formula & space group & case & theory & remark & result & observed \\
\hline
ScZrTaO$_6$ & P4$_2$nm, tetragonal & (001)-plane biaxial strain: +2.4%, cell clamped out of plane & MACE-MPA-0+D3(BJ) (machine-learned potential) & - & strain energy per atom 17.93 meV per atom; mean in-plane normal stress in the tension-positive convention 9.111 GPa & - \\
Sn3TaC & Pm-3m & - & PBEsol & - & density of states N(E) averaged over approximately E$_F$ ± 0.2 eV 0.857 states/eV per atom & - \\
L12 Ni3Pd & Pm-3m & - & r2SCAN & - & density of states N(E) averaged over approximately E$_F$ ± 0.2 eV 1.293 states/eV per atom; spin polarisation of the electronic states near the Fermi level -79.53 %; maximum local spin moment 0.841 μB & - \\
Y$_2$TiNiCu$_2$Al$_3$ & Amm2, orthorhombic & - & HSE12s & - & density of states N(E) averaged over approximately E$_F$ ± 0.2 eV 0.677 states/eV per atom & - \\
CuSc$_2$InN & P4/mmm, tetragonal & - & PBEsol & - & wavenumber of the lowest-lying optical phonon at the Brillouin zone centre (negative if imaginary) 79.42 cm⁻¹; ab-plane electron-phonon resistivity at 300 K 21.61 uOhm cm; c-axis resistivity due to electron-phonon scattering at 300 K 22.39 uOhm cm; λ$_{ep}$ 0.337; electronic MFP λ$_e$ (T = 300 K) 6.343 nm & - \\
ordered Mg$_{0.5}$Zn$_{0.5}$S & Pna2$_1$, orthorhombic & (001) biaxial strain, ε = +1% & r2SCAN & - & longest Mg–X distance (X = first-shell neighbor) 2.465 Å; (001) out-of-plane strain -0.783 % & - \\
ScAgGa & P$\bar{6}$m2, hexagonal & - & HSE06 & - & ΔE$_f$ -0.48 eV per atom & - \\
MgRhCuZn & Pmmm, orthorhombic & - & MACE-MPA-0 (machine-learned potential) & - & ΔE$_f$ -0.34 eV per atom & - \\
NbCu$_5$ & F$\bar{4}$3m, cubic & - & MACE-MPA-0 (machine-learned potential) & - & compression modulus 146 GPa & - \\
In2BSb3 & P3m1 & - & HSE12 & - & cell volume per atom 29.0 Å^3/atom & - \\
Na$_4$H$_2$O$_2$BrCl & Pm, monoclinic & - & PBEsol & - & static dielectric constant 7.3 & - \\
α-quartz GeO$_2$ & P3$_1$21, trigonal & (0001) biaxial strain, ε = -1.5% & PBEsol & - & computed energy band gap 3.37 eV & unstrained GeO2 (hexagonal, quartz type, P3121): band gap 6.6 eV \\
Li$_2$CdSnS$_3$Se & Cm, monoclinic & - & WC & doubtful & hole effective mass m$_h$* harmonically averaged over directions 0.575 m0 & - \\
PbCd$_3$S$_4$ & Cm, monoclinic & (100) biaxial strain, ε = +2% & HSE06 & - & cell volume per atom 27.4 Å^3/atom & - \\
Li$_3$NbO$_4$ & I$\bar{4}$2m, tetragonal & - & PET-OMat-S (machine-learned potential) & - & cell volume per atom 11.8 Å^3/atom & Li3NbO4 (C2/m): volume 9.39 Å³/atom (20 K, diffraction) \\
LaPdGe & I4$_1$md, tetragonal & - & HSE06 & - & computed energy band gap 0.00 eV & - \\